Simulation summary

Task: estimate the r2SCAN+rVV10 result for a sheet of HfMoSn3Se10 (space group Cm) (1 layer).
Answer: DOS near EF (about ±0.2 eV) 0.245 states/eV per atom

Task: estimate the r2SCAN+rVV10 result for MnPt₆Ti₅ (space group Immm).
Answer: net magnetic moment μ 0.55 μ_B/atom

Task: estimate the PBEsol result for Cr₂GdSi₂ (space group I4/mmm).
Answer: length of lattice vector a 3.808 Å, lattice parameter c 10.68 Å, density 6.810 g/cm³, mean NN distance 2.499 Å and smallest interatomic separation 2.383 Å

Task: estimate the PBEsol result for an As-on-N substitution (AsN) in BN₂Zr₄ (space group P2₁/m) (site fraction 1/8) (remark: doubtful: it relaxed to a cell whose proportions differ from the given one's by over 8%).
Answer: substitution energy E_sub 3.54 eV

Task: estimate the PBEsol result for Hf substituting for In in InBi (space group P4/nmm) (1 in 16) (remark: doubtful: it relaxed to a cell whose proportions differ from the given one's by over 8%).
Answer: DOS near EF (about ±0.4 eV) 0.396 states/eV per atom

Task: estimate the r²SCAN result for Sb substituting for Nb in NbAu2 (space group P6/mmm) (25% Sb).
Answer: DOS near EF (about ±0.4 eV) 0.483 states/eV per atom

Q: What does MACE-MPA-0 (machine-learned potential) give for Cs2Rb2K4PdPt3Te8 (space group P1)?
A: The polycrystalline shear wave velocity is 1.153 km s⁻¹ and the elastic-constant Debye temperature TD is 116.6 K.

Q: What does HSE06 give for the (101) surface plane of Ag₃Cu₇ (space group P4/mmm) (11.2-Å-thick slab)?
A: The DOS near EF (about ±0.2 eV) is 0.201 states/eV per atom.

Q: What does r²SCAN give for Bi₃Ca₅ (space group P6₃/mcm)?
A: The DOS near EF (about ±0.4 eV) is 0.270 states/eV per atom.

Task: estimate the optB88-vdW result for a Ru-on-Pt substitution (RuPt) in fluorite-type In₂Pt (site fraction 1/8) (remark: doubtful: it includes the strain energy of another functional's geometry).
Answer: substitution energy E_sub 1.67 eV

Q: What does PET-OMat-S+D3(BJ) (machine-learned potential) give for SrI2 (space group Pbca)?
A: The volume is 40.7 Å³/atom.
Experimentally, SrI2 (Pbca) has a volume of 41.18 Å³/atom (diffraction).

Q: What does r²SCAN give for the (100) surface plane of FMnO₃Sr₂ (space group P4/nmm) (9.5-Å-thick slab) (remark: not the ground state)?
A: The net magnetic moment μ is 0.57 μ_B/atom.